Calculated properties

formula & symmetry & case & theory & remark & result & measured \\
\hline
orthorhombic Ca$_{2}$CdBi$_{2}$ & Cmc2$_{1}$, #36 & at the lattice parameters of Sr$_{2}$CdBi$_{2}$ & PBEsol & - & mean distance to the nearest neighbour 3.118 Å; mean distance from the Ca site to its first shell of neighbours 3.616 Å & - \\
Ga4PSb3 & Cm & -0.8% biaxial strain in the (001) plane & optB88-vdW & - & density of states within about 0.2 eV of the Fermi level 0.037 states/eV per atom & - \\
orthorhombic chlorine azide & Cmc2$_{1}$, #36 & pressurized to 4 GPa & HSE06+D3 & - & lattice constant a 5.316 Å; lattice constant b 11.21 Å; lattice constant c 3.855 Å; density 2.239 g/cm³; mean distance to the nearest neighbour 1.301 Å; shortest distance from Cl to its first shell of neighbours 1.713 Å & - \\
rhombohedral vanadium aluminium carbide & R$\bar{3}$m, #166 & at the lattice parameters of Ti$_{2}$AlC & r2SCAN & doubtful & Drude plasma energy (along c) 3.905 eV & - \\
monoclinic Si$_{2}$SnGe & Cc, #9 & -1% axial strain in the [001] direction & HSEsol & without LO-TO splitting & highest zone-center phonon frequency 506 cm⁻¹ & - \\
orthorhombic GeTi$_{3}$C$_{3}$Sn & Amm2, #38 & - & r2SCAN & without LO-TO splitting & highest zone-center phonon frequency 611 cm⁻¹ & - \\
rhombohedral C$_{2}$GeSi$_{7}$ & R3m, #160 & - & PBEsol & - & formation energy 0.30 eV per atom & - \\
tetragonal Co$_{4}$PtAl$_{5}$ & P4/mmm, #123 & +2.25% [110]/[001] shear strain & MACE-MPA-0 (machine-learned potential) & - & lowest optical phonon at the zone centre (negative if imaginary) 66.61 cm⁻¹ & - \\
orthorhombic La$_{2}$AgAu & Amm2, #38 & - & PET-MAD-S 1.6 (machine-learned potential) & - & volume 28.1 Å³ per atom & - \\
MgV2O6 & C2/m & - & PET-MAD-S 1.6+D3(BJ) (machine-learned potential) & - & volume 12.6 Å³ per atom & volume = 11.28 Å³/atom (diffraction) \\
monoclinic Zn$_{2}$MoO$_{5}$ & C2, #5 & pressurized to 6 GPa & PET-OMAD-S (machine-learned potential) & - & lowest optical phonon at the zone centre (negative if imaginary) 120.2 cm⁻¹ & - \\
CsBe2Cl5 & C2 & - & optPBE-vdW & - & volume 25.3 Å³ per atom & - \\